Simulation summary

HSE06 predicts that tetragonal AlGaPbSe4 (space group P4/nbm, tetragonal) has an average volume per atom of 26.6 Å³/atom.
PBEsol gives cubic Ta2KCsO6 (space group Fm-3m, cubic) an average volume per atom of 13.3 Å³/atom.
SOGGA predicts that tetragonal Al2RuW (space group I4/mmm, tetragonal) has an average volume per atom of 14.4 Å³/atom.
PBEsol predicts that monoclinic SiO2 (space group P2_1, monoclinic) (at 16 GPa) has an average volume per atom of 10.7 Å³/atom. Measurements on SiO2 (P3221) at ambient pressure find a volume of 12.55 Å³/atom (diffraction).
SevenNet-l3i5 (machine-learned potential) gives tI16-B2CO (at 5 GPa) an average volume per atom of 6.1 Å³/atom.
MACE-MPA-0 (machine-learned potential) predicts that tetragonal NbTi3Zr4Ge4 (space group I-42m, tetragonal) has an average volume per atom of 18.3 Å³/atom.
HSE06 predicts that monoclinic Si3GeC6 (space group Cm, monoclinic) (+1.5% biaxial strain in the (100) plane) has an average volume per atom of 10.3 Å³/atom.
rVV10 predicts that PbMgSSe (space group P63mc) (at 1 GPa) has an average volume per atom of 27.3 Å³/atom.
MS-B86bl gives CdSe (space group Fm-3m) (-1% biaxial strain in the (001) plane) an average volume per atom of 23.1 Å³/atom. In the lab, unstrained CdSe (P63mc) shows a volume of 28.05 Å³/atom (diffraction).
r2SCAN predicts that rhombohedral Cd4SSe3 (space group R3m, rhombohedral) (-1% biaxial strain in the (0001) plane) has an average volume per atom of 27.6 Å³/atom.
HSE06 gives Cu3Sn4 (space group C2/m) an average volume per atom of 20.4 Å³/atom.
vdW-DF3-opt1 predicts that trigonal AlGa2BP4 (space group P3m1, trigonal) has an average volume per atom of 18.1 Å³/atom.
r2SCAN+D3(BJ)-ATM predicts that rhombohedral ZnHOF (space group R3m, rhombohedral) (started as Cm) has an average volume per atom of 10.0 Å³/atom. When ZnHOF (Pnma) is measured, the volume is 9.38 Å³/atom (diffraction).
MACE-MPA-0 (machine-learned potential) gives monoclinic Ga6InP4Sb3 (space group Cm, monoclinic) an average volume per atom of 25.2 Å³/atom.
r2SCAN predicts that Fr3CsPt2H4 (space group Amm2) (+1.5% biaxial strain in the (100) plane) has an average volume per atom of 28.2 Å³/atom.
BLYP gives tetragonal AgKRb4Te2H2 (space group I4/mmm, tetragonal) an average volume per atom of 35.0 Å³/atom.
r2SCAN gives hexagonal Ru3Sc3Ge2Si (space group P-62m, hexagonal) an average volume per atom of 15.8 Å³/atom.
PBEsol gives Mg4SnZnO6 (space group C2/m) an average volume per atom of 10.6 Å³/atom.
PET-OMat-S (machine-learned potential) gives Au2CdI4 (space group P-42m) an average volume per atom of 38.9 Å³/atom.
PBEsol predicts that tetragonal InTa3 (space group P4/mmm, tetragonal) (-2.4% biaxial strain in the (100) plane) has an average volume per atom of 18.0 Å³/atom.
PBEsol predicts that triclinic BaCl4 (space group P-1, triclinic) has an average volume per atom of 27.7 Å³/atom.
PBEsol gives rhombohedral PtIr2Sc4 (space group R-3m, rhombohedral) an average volume per atom of 18.4 Å³/atom.
r2SCAN+D3(BJ) predicts that monoclinic PtSnHf2Se8 (space group P2/m, monoclinic) (+2.4% uniaxial strain along [100]) has an average volume per atom of 25.0 Å³/atom.
PBEsol predicts that tetragonal NiRuMo2 (space group P4/mmm, tetragonal) has an average volume per atom of 13.5 Å³/atom.